First-principles data

ordered Cd0.25Zn0.75Te in P-43m, no. 215; r2SCAN0; computed minimum vertical band gap 2.967 eV
ordered Sn0.25Ge0.5Si0.25O2 in P3m1, no. 156; DFT (PBEsol); lowest optical phonon frequency at Γ (imaginary shown as negative) -141.3 cm⁻¹
RuNi in P4/mmm, no. 123, at the lattice parameters of NiCu; DFT-LDA; electronic DOS in a window of about ±0.2 eV centered on the Fermi energy 1.069 states/eV per atom; average electron speed at the Fermi level 4.552 10⁵ m/s; maximum atom-resolved spin moment 0.000 μB
PdSe2 in Pa-3, +0.75% biaxial strain in the (110) plane; PET-OMAD-S (machine-learned potential); cell volume per atom 19.5 A^3/atom [measured: unstrained PdSe2 (Pbca): volume 21.20 Å³/atom (diffraction)]
BiNaTe2 in P4/mmm, no. 123; DFT (PBE); lowest optical phonon frequency at Γ (imaginary shown as negative) -94.26 cm⁻¹
BaZrPb2O7 in Imma; DFT (PBEsol); computed minimum vertical band gap 0.550 eV
TaSiC2 in P3m1, no. 156; PET-OMAD-S (machine-learned potential); elastic constant C44 57.77 GPa; Poisson's ratio (Hill) 0.308; longitudinal sound speed in the polycrystalline material 6.383 km s⁻¹; polycrystalline shear wave velocity 3.361 km s⁻¹; Debye characteristic temperature from elastic data 486.1 K
ordered AlSe0.5S0.5 in P-6m2, no. 187, at the lattice parameters of Ga2SeS; PBE+D3(BJ); computed VBM–CBM gap 1.01 eV
SiSSe in P3m1, no. 156; DFT-LDA; me* 0.31 mₑ
Zn4BaSi3 in P4/mmm, no. 123; r2SCAN+rVV10; cell volume per atom 18.7 A^3/atom
cubic Laves phase Co2Zr, in the ferromagnetic phase; rSCAN; net magnetization 0.66 μ_B/atom
indium oxyfluoride in Fddd, no. 70; DFT (PBE); harmonic mean of the directional hole effective masses 0.748 mₑ
CrSe2 in P-3m1, +3% biaxial strain in the (0001) plane; DFT-LDA; electronic DOS in a window of about ±0.2 eV centered on the Fermi energy 0.644 states/eV per atom; average electron speed at the Fermi level 3.494 10⁵ m/s; spin polarization near EF 70.20 %; maximum atom-resolved spin moment 2.355 μB
LuYSe2F2 in R-3m, no. 166, (0001) plane strained biaxially by -1.6%; HSE06@PBE; computed minimum vertical band gap 3.618 eV
AlGa5N6 in P31m, no. 157, [11-20] axis strained uniaxially by -1%; PET-OMat-S (machine-learned potential); cell volume per atom 11.5 A^3/atom
scandium oxide in Pbcn, no. 60, at the lattice parameters of Y2O3; DFT (r2SCAN); me* 1.81 mₑ
marcasite-type osmium diphosphide in Pnnm, no. 58; DFT (PBEsol); distance from Os to its farthest first-shell neighbor 2.376 Å
AlGaInP3 in Imm2, no. 44, (001) plane strained biaxially by +1%; DFT (r2SCAN); harmonic mean of the directional hole effective masses 0.265 mₑ
lithium indium oxide in I4_1/amd, no. 141, (001) plane strained biaxially by +2.4%; DFT (PBEsol) (remark: without LO-TO splitting); ω_max(Γ) 502 cm⁻¹
PbSi5C4Ge2 in R3, no. 146; DFT (r2SCAN); volumetric mass density 5.099 g/cm³; ⟨dNN⟩ 2.023 Å; unit cell dimension a 5.995 Å; unit-cell parameter c 16.98 Å; average of the 4 shortest interatomic distances from the Pb site 2.446 Å
SrEuCuO4 in I4mm; DFT (r2SCAN); cell volume per atom 12.6 A^3/atom
Ni7Co2Fe2Mn in Pmmm, no. 47; SCAN; electronic DOS in a window of about ±0.4 eV centered on the Fermi energy 0.534 states/eV per atom; spin polarization near EF -41.83 %; maximum atom-resolved spin moment 3.548 μB
ordered Cd0.5Zn0.5In2O4 in F-43m, no. 216; DFT (r2SCAN); ΔEf -1.74 eV/atom
Ga3AlN2As2 in Cmm2, on the lattice of Ga3AlN2P2; DFT (PBE); electronic DOS in a window of about ±0.2 eV centered on the Fermi energy 0.114 states/eV per atom
hexagonal close-packed ruthenium; GFN1-xTB (tight binding); cell volume per atom 14.1 A^3/atom [measured: volume 13.57 Å³/atom (diffraction)]
ordered KTa0.5Nb0.5O3 in R3m, no. 160; DFT (PBE); computed minimum vertical band gap 2.278 eV
PtHfS4 in C2/m, no. 12, at the lattice parameters of HfZrS4; PBE+D3(BJ); computed VBM–CBM gap 0.45 eV
ordered InP0.5As0.5 in P3m1, no. 156; GFN1-xTB (tight binding); elastic constant C44 15.32 GPa; Poisson's ratio (Hill) 0.361; calculated Vickers hardness (empirical relation) 2.772 GPa; longitudinal sound speed in the polycrystalline material 4.066 km s⁻¹; polycrystalline shear wave velocity 1.896 km s⁻¹; Debye characteristic temperature from elastic data 211.2 K
cubic potassium hexabromostannate in Fm-3m, no. 225, (001) plane strained biaxially by +1.6%; SevenNet-0 (machine-learned potential); cell volume per atom 35.6 A^3/atom
SnCdS2 in P4/nmm, no. 129; DFT (r2SCAN) (remark: doubtful: it includes the strain energy of another functional's geometry); ΔEf -0.34 eV/atom
strontium carbide-II, [001] axis strained by -3%, remaining dimensions unchanged; optB88-vdW; uniaxial normal stress (compression negative) -2.159 GPa
OsCs2Br6 in Fm-3m, no. 225; DFT (PBEsol) (remark: without LO-TO splitting); ω_max(Γ) 218 cm⁻¹